Crystal & Space group & System & Theory & Remark & Computed direct band gap [eV] & experiment \\
\hline
SnGeSi6 & Pmm2 & at 2 GPa & HSE06 & - & 0.816 & - \\
trigonal BaSr$_{2}$MgSi$_{2}$O$_{8}$ & P-3m1 & same cell size and shape as BaCa$_{2}$MgSi$_{2}$O$_{8}$ & mTASK & - & 8.325 & - \\
tetragonal MgCdSi$_{2}$P$_{4}$ & I-4 & - & LDA & - & 1.306 & - \\
KSe & Cmce & - & HSE06 & - & 2.625 & - \\
rhombohedral Sr$_{2}$AuO$_{2}$F & R-3m & - & r2SCANh & - & 3.723 & - \\
tetragonal Ba$_{3}$Hf$_{2}$O$_{7}$ & I4/mmm & +1.5% biaxial strain parallel to (100) & B3PW91 & - & 5.558 & - \\
triclinic TlIn$_{3}$H$_{4}$O$_{4}$ & P1 & - & vdW-DF-cx & - & 0.587 & - \\
Be2Sn2P3Sb & C2 & on the lattice of Be2Sn2P3As & LDA (VWN) & - & 0.373 & - \\
AlB2N3 & P3m1 & at 5 GPa & HSE06 & - & 5.713 & - \\
cubic Rb$_{3}$RhH$_{6}$ & Fm-3m & -2.4% uniaxial strain parallel to [110] & HSE06 & - & 4.610 & - \\
triclinic AgTeO & P1 & -1% biaxial strain parallel to (001) & HSE06 & - & 1.947 & - \\
Tl2ZrF6 & P-3m1 & at 7.5 GPa & TPSSh & - & 5.641 & - \\
In5P4Sb & Imm2 & -2.4% biaxial strain in the (100) plane & r²SCAN & - & 0.652 & - \\
tetragonal K$_{2}$Mg$_{2}$AsSb & P4mm & - & HSE06 & - & 1.745 & - \\
trigonal In$_{2}$CCl$_{2}$ & P-3m1 & - & TM & doubtful: the gap is so narrow that the bands may be crossed or inverted & 0.960 & - \\
tetragonal MgZn$_{2}$O$_{3}$ & I4/mmm & under 3 GPa & HSE06 & - & 4.572 & MgZn2O3 (alloy, P63mc): band gap 3.99 eV (film, optical transmission) \\
tetragonal Cu$_{2}$InGaS$_{4}$ & I-4 & -0.75% uniaxial strain parallel to [110] & PBEsol & - & 0.413 & - \\
NaSrP & F-43m & - & TM & - & 1.759 & - \\
wurtzite BeO & P63mc & +2% biaxial strain in the (10-10) plane, other dimensions held & LDA & - & 7.105 & unstrained BeO (P63mc): band gap 10.5 eV (300 K, average over anisotropy) \\
monoclinic AgGaSe$_{2}$O$_{8}$ & C2/m & -2% biaxial strain parallel to (001) & HSE06 & - & 3.537 & - \\
tetragonal HfTiO$_{4}$ (hafnium titanate) & I4$_{1}$/amd & same cell size and shape as HfSiO$_{4}$ & HSE06 & - & 5.788 & - \\
orthorhombic PbGe$_{2}$S$_{2}$Se & Cmc2$_{1}$ & - & r²SCAN & - & 1.497 & - \\
MgSe2 & C2/m & - & HSE03 & - & 0.298 & - \\
cubic AlN (aluminum nitride) & Fm-3m & under 10 GPa & r2SCANh & - & 7.915 & AlN (F-43m): smallest direct gap 5.93 eV (film, spectroscopic ellipsometry) \\
trigonal CdZn$_{2}$Se$_{3}$ & P31m & same cell size and shape as CdZn$_{2}$S$_{3}$ & r2SCAN+D3(BJ) & - & 2.000 & - \\
CdSiF6 & R-3 & +2% biaxial strain in the (10-10) plane, other dimensions held & DD-PBE0 & - & 11.58 & - \\
trigonal Ga$_{2}$AlP$_{2}$Sb & P3m1 & - & HSEsol & - & 0.469 & - \\
Mg2BeHg3Se3Te3 & Cm & - & r²SCAN & - & 0.575 & - \\
monoclinic Cs$_{2}$KCo$_{3}$Se$_{6}$ & C2/m & (100) biaxial strain, ε$_{∥}$ = +2.4%, ε$_{⊥}$ = 0 & B1WC & - & 1.812 & - \\
cubic GaAl$_{3}$As$_{4}$ & P-43m & - & GW (G₀W₀@r2SCAN) & - & 2.041 & Ga0.25Al0.75As (alloy, F-43m): smallest direct gap 2.42 eV (300 K, Schottky barrier photoresponse) \\
Rb2Ga2SiGe & P-6m2 & +1% biaxial strain in the (0001) plane & B1WC & - & 0.870 & - \\
tetragonal Sr$_{2}$Se$_{3}$ & I4$_{1}$md & - & mBJ & - & 1.111 & - \\